According to r2SCAN+SOC, a selenium dopant on a phosphorus site (site 1 of 2) in hexagonal SrP [P-62m, no. 189] (substituted fraction x = 1/18) (remark: doubtful: it includes the strain energy of another functional's geometry) has a substitution energy of -0.44 eV. According to MACE-MPA-0 (machine-learned potential), Ag3Sn [P63/mmc] has a G_Hill of 17.91 GPa, a Young's modulus (Voigt–Reuss–Hill average) of 48.98 GPa, a single-crystal elastic constant C11 of 85.90 GPa, a single-crystal elastic constant C12 of 51.26 GPa, a single-crystal elastic constant C13 of 48.29 GPa and a single-crystal elastic constant C33 of 85.61 GPa. When Ag3Sn (Pmmn) is measured, the Young's modulus is 75 GPa (nanoindentation).